Calculated properties

MgHfRh4Zn2 intermetallic (I4mm, No. 107) was studied in MACE-MPA-0 (machine-learned potential), where its shear sound speed (polycrystalline) equals 2.643 km s⁻¹ and its Debye temperature from elastic constants equals 357.6 K.

the scandium nickel oxide ScNiO3 (R3c, No. 161) was studied in DFT (r2SCAN), where its shear sound speed (polycrystalline) equals 3.789 km s⁻¹ and its Debye temperature from elastic constants equals 584.2 K.

Sr2NiO3I (P4/nmm, No. 129) was studied in DFT (PBEsol), where its shear sound speed (polycrystalline) equals 2.018 km s⁻¹ and its Debye temperature from elastic constants equals 256.8 K.

Within DFT (r2SCAN), Ag3BrI2 (Imm2) is found to have a shear sound speed (polycrystalline) of 0.878 km s⁻¹ and a Debye temperature from elastic constants of 92.00 K.

Within SevenNet-l3i5 (machine-learned potential), Pb4BiSbBr2 (Imma, No. 74) is found to have a shear sound speed (polycrystalline) of 0.894 km s⁻¹ and a Debye temperature from elastic constants of 91.99 K.

In experiments on FeSi2 (beta, Cmce), the Debye temperature is 618 K (from Mössbauer f-factor, 300-850 K, Mössbauer spectroscopy). Within DFT (r2SCAN), the iron silicide FeSi2 (C2/m, No. 12) is found to have a shear sound speed (polycrystalline) of 4.963 km s⁻¹ and a Debye temperature from elastic constants of 713.3 K.

Experimentally, RuAl2 (orthorhombic TiSi2 type, Fddd) has a Debye temperature of 520 K (ceramic, from elastic constants, ultrasonic pulse echo). RuAl2 intermetallic (Pnma, No. 62) was studied in vdW-DF2, where its shear sound speed (polycrystalline) equals 3.379 km s⁻¹ and its Debye temperature from elastic constants equals 457.6 K.

Within DFT (PBEsol), FeIn5 intermetallic (I4/mcm, No. 140) is found to have a shear sound speed (polycrystalline) of 1.709 km s⁻¹ and a Debye temperature from elastic constants of 204.3 K.

ZnYGaSe2Te2 (C2, No. 5) was studied in DFT (PBEsol), where its shear sound speed (polycrystalline) equals 1.907 km s⁻¹ and its Debye temperature from elastic constants equals 207.5 K.

the calcium cadmium telluride Ca2CdTe3 (Immm, No. 71) was studied in DFT-LDA, where its shear sound speed (polycrystalline) equals 2.114 km s⁻¹ and its Debye temperature from elastic constants equals 229.3 K.

Within DFT (PBEsol), the potassium sulfide K2S5 (C2/m, No. 12) is found to have a shear sound speed (polycrystalline) of 2.296 km s⁻¹ and a Debye temperature from elastic constants of 263.1 K.

Within DFT (r2SCAN), InAl2P2Sb (Cm, No. 8) is found to have a shear sound speed (polycrystalline) of 3.144 km s⁻¹ and a Debye temperature from elastic constants of 356.8 K.

the uranium nickel phosphide UNiP2 (P4/nmm, No. 129) was studied in DFT (PBEsol), where its shear sound speed (polycrystalline) equals 2.726 km s⁻¹ and its Debye temperature from elastic constants equals 365.1 K.

Within DFT (PBEsol), BeHg2SSe2 (Cmc2_1, No. 36) is found to have a shear sound speed (polycrystalline) of 1.781 km s⁻¹ and a Debye temperature from elastic constants of 209.7 K.

Within hybrid DFT (HSE06), Co2B (I4/mcm) is found to have a shear sound speed (polycrystalline) of 3.941 km s⁻¹ and a Debye temperature from elastic constants of 637.2 K.

the lead magnesium selenide PbMgSe2 (Cm, No. 8) was studied in PET-OMat-S (machine-learned potential), where its shear sound speed (polycrystalline) equals 2.068 km s⁻¹ and its Debye temperature from elastic constants equals 233.1 K.

Ti8Fe6CoIr intermetallic (I4/mmm, No. 139) was studied in DFT (r2SCAN) (remark: doubtful), where its shear sound speed (polycrystalline) equals 3.425 km s⁻¹ and its Debye temperature from elastic constants equals 476.2 K.

ScPtAuCu intermetallic (Pmmm, No. 47) (cell parameters taken from ScPtNiCu) was studied in DFT (PBEsol), where its shear sound speed (polycrystalline) equals 2.141 km s⁻¹ and its Debye temperature from elastic constants equals 301.0 K.

the iron cobalt silicide Fe3Co4Si (I4/mmm, No. 139) was studied in MACE-MPA-0 (machine-learned potential), where its shear sound speed (polycrystalline) equals 3.576 km s⁻¹ and its Debye temperature from elastic constants equals 529.4 K.

Within rev-vdW-DF2, BiSF (P6_3mc, No. 186) is found to have a shear sound speed (polycrystalline) of 1.593 km s⁻¹ and a Debye temperature from elastic constants of 191.2 K.

Li2CaAsP (Fmm2, No. 42) (Fmm2-type ordering) was studied in PET-OMat-S (machine-learned potential), where its shear sound speed (polycrystalline) equals 2.958 km s⁻¹ and its Debye temperature from elastic constants equals 372.8 K.

Within DFT (PBEsol), SrRh2SiGe (I4mm, No. 107) is found to have a shear sound speed (polycrystalline) of 3.087 km s⁻¹ and a Debye temperature from elastic constants of 388.4 K.

Within DFT (PBEsol), Nb2Pd intermetallic (Fmmm, No. 69) is found to have a shear sound speed (polycrystalline) of 2.635 km s⁻¹ and a Debye temperature from elastic constants of 347.1 K.

Within PET-MAD-S 1.6+D3(BJ) (machine-learned potential), GaAl3BAs5 (R3m, No. 160) (R3m-ordered, unlike-pair fraction 21%) is found to have a shear sound speed (polycrystalline) of 3.311 km s⁻¹ and a Debye temperature from elastic constants of 398.2 K.

Within DFT (PBEsol), CaGa2Se2Te2 (Cccm, No. 66) is found to have a shear sound speed (polycrystalline) of 1.768 km s⁻¹ and a Debye temperature from elastic constants of 194.6 K.

TaRuCoGa intermetallic (P-42m, No. 111) was studied in MACE-MPA-0 (machine-learned potential), where its shear sound speed (polycrystalline) equals 2.762 km s⁻¹ and its Debye temperature from elastic constants equals 382.6 K.

Ti2FeIr2CuGa2 (I-4) was studied in PET-OMat-S (machine-learned potential), where its shear sound speed (polycrystalline) equals 2.518 km s⁻¹ and its Debye temperature from elastic constants equals 350.0 K.

Zn4TeSSe2 (Cm, No. 8) was studied in PET-OMat-S (machine-learned potential), where its shear sound speed (polycrystalline) equals 2.261 km s⁻¹ and its Debye temperature from elastic constants equals 259.9 K.

Within DFT (PBEsol), Cr4Zn2CAs (P-3m1, No. 164) is found to have a shear sound speed (polycrystalline) of 3.542 km s⁻¹ and a Debye temperature from elastic constants of 514.4 K.

Ba2PtCu (P21/m) was studied in DFT (PBEsol), where its shear sound speed (polycrystalline) equals 1.425 km s⁻¹ and its Debye temperature from elastic constants equals 153.8 K.

Experimentally, CuInSe2 (chalcopyrite, I-42d) has a Debye temperature of 221.9 K. Experimentally, CuInSe2 (diamond-like, I-42d) has a transverse speed of sound of 2.1 km/s (literature experiment). Within DFT (PBEsol), the copper indium selenide CuInSe2 (Ima2, No. 46) (Ima2-type ordering) is found to have a shear sound speed (polycrystalline) of 1.918 km s⁻¹ and a Debye temperature from elastic constants of 222.3 K.

Within MACE-MPA-0 (machine-learned potential), SiGeS4 (C2, No. 5) is found to have a shear sound speed (polycrystalline) of 2.438 km s⁻¹ and a Debye temperature from elastic constants of 277.1 K.